Calculated properties

CdCl2-type NiI2 (space group R-3m); PBEsol; static εr: 20 [measured: static permittivity = 8 (in the basal plane, infrared reflectivity)]
B1 hafnium carbide; rVV10; rigidity modulus μ of the isotropic aggregate: 177 GPa; aggregate Young's modulus: 424 GPa; effective isotropic Poisson ratio: 0.199; elastic stiffness constant C11: 495 GPa; elastic stiffness constant C12: 104 GPa; elastic stiffness constant C13: 104 GPa [measured: shear modulus = 193 GPa (polycrystal, 298 K, C/Hf 0.967, adjusted to zero porosity), Young's modulus = 420 GPa (rocksalt, 298 K), Poisson's ratio = 0.166 (NaCl type, 298 K, sample density 11.94 g/cm3, not fully dense), C11 = 500 GPa (B1 NaCl, 298 K), C12 = 114 GPa (B1 NaCl, 298 K)]
monoclinic B2S3 (space group P21/c); PBE+D3; volume per atom: 19 Å³ per atom [measured: volume = 20.04 Å³/atom (diffraction)]
cesium tin(IV) iodide (Cs2SnI6) (space group Fm-3m); PBEsol; volume per atom: 43 Å³ per atom [measured: volume = 43.67 Å³/atom (293 K, diffraction)]
full-Heusler Co2MnGe; LDA; a-axis length: 5.595 Å [measured: a = 5.749 Å]
CaSi2B2O8 (space group Pnma); PBE0 (remark: of the electrons alone, at long wavelengths); refraction index: 1.62; n_max − n_min: 0.00563 [measured: refractive index = 1.633 (danburite, at 589 nm), size of the birefringence = 0.006 (danburite, single crystal, at 589 nm)]
spinel-type potassium tetracyanomercurate; vdW-DF2; volume per atom: 25 Å³ per atom [measured: volume = 23.61 Å³/atom (diffraction)]
La4Cu6MnS10 (space group P-1); SCAN; a-axis length: 6.590 Å; lattice constant b: 7.285 Å; c: 8.815 Å; angle between the b and c axes: 83.54 deg; β: 74.24 deg; angle between the a and b axes: 89.80 deg
filled skutterudite CaFe4Sb12; RPBE; longitudinal wave velocity vl: 4.39 km/s; shear wave velocity: 2.55 km/s; T_Debye: 292 K
columbite-type magnesium niobate; PBE0; static εr: 22 [measured: static permittivity = 21.7 (powder, microwave dielectric measurement)]
monoclinic thallium gallium diselenide (space group C2/c); PBE (remark: it relaxed far from the starting structure); volume per atom: 30 Å³ per atom [measured: volume = 28.00 Å³/atom (diffraction)]
ottemannite Sn2S3 (space group Pnma); r²SCAN+rVV10; energy of cohesion: 3.76 eV atom⁻¹